Simulation summary

1. Bi3CsSe5 [Pnma]: DFT-r2SCAN cohesive energy 2.91 eV per atom
2. B4U [P4/mbm]: HSEsol lattice constant a 7.042 Å, lattice constant c 3.972 Å; vs experiment: a = 7.08, c = 3.98 Å (D1e)
3. Cl2Yb [Pbca]: HSEsol volume 24.8 Å³/atom; vs experiment: volume 25.61 Å³/atom (diffraction)
4. BNaO8Si3 [P-1]: DFT-PBE volume 11.8 Å³/atom; vs experiment: volume 11.30 Å³/atom (diffraction)
5. MgCu2-type Zn2Zr: BLYP longitudinal speed of sound 4.65 km/s, transverse speed of sound 2.53 km/s, Debye temperature 323 K; vs experiment: Debye temperature 327 K (cubic Laves, MgCu2 type, calorimetric, low-temperature heat capacity)
6. scheelite-type IKO4: BLYP static dielectric constant 6.7; vs experiment: static permittivity 5.09 (scheelite structure, polycrystal, 298 K)
7. Ba2GdInSe5 [Cmc21]: optB88-vdW formation energy -1.73 eV/atom
8. ferroelectric LiNbO3 [R3c]: revPBE+D3 bulk modulus 115 GPa; vs experiment: bulk modulus 112 GPa
9. rock-salt SrS [Fm-3m], on the r2SCAN+rVV10 structure: r2SCAN+rVV10 with independent particles and G0W0's gap, where absorption reaches 1 per μm (remark: by direct transitions alone, 0.53 eV above the indirect gap) theoretical optical gap 4.91 eV; vs experiment: band gap 4.3 eV (rock salt, indirect)
10. Cr2O12S3 [R-3]: optB86b-vdW formation energy -1.57 eV/atom; vs experiment: formation enthalpy -2931 kJ/mol (298 K)
11. perovskite GdMnO3: r2SCANh volume 11.6 Å³/atom; vs experiment: volume 11.59 Å³/atom (diffraction)
12. Pb7O4(BO3)Br3 [C2/c]: r2SCAN+rVV10 cohesive energy 4.39 eV per atom
13. chalcopyrite ZnSnP2 [I-42d]: r2SCAN+D4 (remark: the highest of several in any direction) LO phonon at Γ 364 cm⁻¹
14. AgCd2GaS4 [Pmn21]: revPBE volume 24.9 Å³/atom; vs experiment: volume 23.30 Å³/atom (293 K, diffraction)
15. C54 Si2Ti: r2SCAN0 volume 13.7 Å³/atom; vs experiment: volume 14.14 Å³/atom (diffraction)
16. B2Bi2O7Zn [Pba2]: DFT-PBEsol theoretical least direct gap 2.61 eV
17. euclase (AlBeHO5Si): B3LYP theoretical least direct gap 7.91 eV
18. BBi3O9Te [P63], geometry optimized with r2SCAN: LC-ωPBE theoretical least direct gap 9.07 eV
19. rock-salt MnS: rev-vdW-DF2 formation energy -0.59 eV/atom; vs experiment: formation enthalpy -204.2 kJ/mol, or -1.058 eV/atom (298 K)
20. Nd2Te3 [Pnma]: DFT (LDA) lattice constant a 12.098 Å, lattice constant b 4.329 Å, lattice constant c 11.646 Å; vs experiment: a = 12.186, b = 4.387, c = 11.869 Å (153 K, diffraction, on the paper's own axes)
21. α-SeSn: HSE06+D3 theoretical band gap 0.81 eV; vs experiment: band gap 0.9 eV (Pnma, indirect)
22. CdCs2Se8Sn3 [P212121]: vdW-DF3-opt2 lattice constant a 7.950 Å, lattice constant b 12.535 Å, lattice constant c 18.524 Å; vs experiment: a = 7.934, b = 12.734, c = 18.539 Å (293 K, diffraction, on the paper's own axes)
23. rock-salt LaTe [Fm-3m]: r2SCAN+D4 isotropic shear modulus 23.7 GPa, isotropic Young's modulus 62.9 GPa, isotropic Poisson's ratio 0.324, elastic constant C11 151 GPa, elastic constant C12 14.1 GPa, elastic constant C13 14.1 GPa
24. Ba4NaO12Sb3 [Im-3m]: BLYP electronic permittivity 4.41
25. B6Ba [Pm-3m]: r2SCAN+D4 isotropic shear modulus 142 GPa, isotropic Young's modulus 325 GPa, isotropic Poisson's ratio 0.145, elastic constant C11 404 GPa, elastic constant C12 26.1 GPa, elastic constant C13 26.1 GPa; vs experiment: Young's modulus 385.4 GPa (293 K)
26. Ba3P3O10Cl [Pca21]: PBE0 theoretical least direct gap 7.78 eV
27. cubic Laves phase Al2Yb: r2SCAN-L formation energy -0.48 eV/atom
28. AuCu3-type Pt3Y: DFT-HSE06 lattice constant a 4.087 Å; vs experiment: a = 4.075 Å (ordered Cu3Au type)
29. Zn3As2 [P42/nmc], on the r2SCAN structure: DD-r2SCANH theoretical least direct gap 0.55 eV; vs experiment: Zn3As2 (I41/acd): band gap 1.0 eV
30. Ba2BiInS5 [Cmc21], geometry from r2SCAN plus rVV10 nonlocal correlation: HSE06 with spin-orbit coupling theoretical least direct gap 2.49 eV
31. CsHgSe3Y [Cmcm]: DFT-PBEsol lattice constant a 4.210 Å, lattice constant b 15.871 Å, lattice constant c 10.930 Å; vs experiment: a = 4.223, b = 15.839, c = 10.997 Å (153 K, diffraction, on the paper's own axes)
32. Ni5Pr [P6/mmm]: rev-vdW-DF2 lattice constant a 4.951 Å, lattice constant c 3.945 Å; vs experiment: a = 4.971, c = 3.972 Å (diffraction)